DFT results

* Eu2Mg7Pr2Ge6 in C2/m: PBE+U mean atomic volume 23.8 Å3/atom
* Li2TaSbO6 in R3, at 9 GPa: PBE mean atomic volume 10.1 Å3/atom
* ZnSe in P6_3mc: PBEsol+D3(BJ) mean atomic volume 21.8 Å3/atom [observed: ZnSe (F-43m): volume 22.55 Å³/atom (diffraction)]
* CdSbAlS4 in I-4: PBEsol mean atomic volume 24.6 Å3/atom
* WMo2S6 in Cm, +0.75% uniaxial strain along [010]: PBE+D3(BJ) mean atomic volume 17.3 Å3/atom
* W4S5Se3 in Pm, Pm order with 18% unlike pairs: PET-OMAD-S+D3(BJ) (machine-learned potential) mean atomic volume 17.4 Å3/atom
* Pd4Au3Ag2Sn3 in P-3m1: PET-OMat-S (machine-learned potential) mean atomic volume 18.1 Å3/atom
* ordered GaP0.25As0.75 in Cm: PBE+D3(BJ) mean atomic volume 22.2 Å3/atom
* spinel Ge3N4, under biaxial strain of +1.5% in the (001) plane: r²SCAN mean atomic volume 10.1 Å3/atom
* Na2SnAs2 in Ibam: r²SCAN mean atomic volume 28.1 Å3/atom
* VMo2N3 in P-6m2: PBEsol mean atomic volume 9.4 Å3/atom
* PbAl2TiO6 in R32, at 6 gigapascals: PBE mean atomic volume 10.2 Å3/atom
* BaSnO2S in P4/mmm: SevenNet-0 (machine-learned potential) mean atomic volume 18.4 Å3/atom
* NiFe in R-3m, under biaxial strain of +1.5% in the (0001) plane: PBE mean atomic volume 11.6 Å3/atom [observed: unstrained NiFe (P4/mmm): volume 11.49 Å³/atom (diffraction)]
* Ba3O2Se in P-3m1: PBEsol mean atomic volume 25.1 Å3/atom
* Li2BiCl5 in I4/m: PBE mean atomic volume 25.9 Å3/atom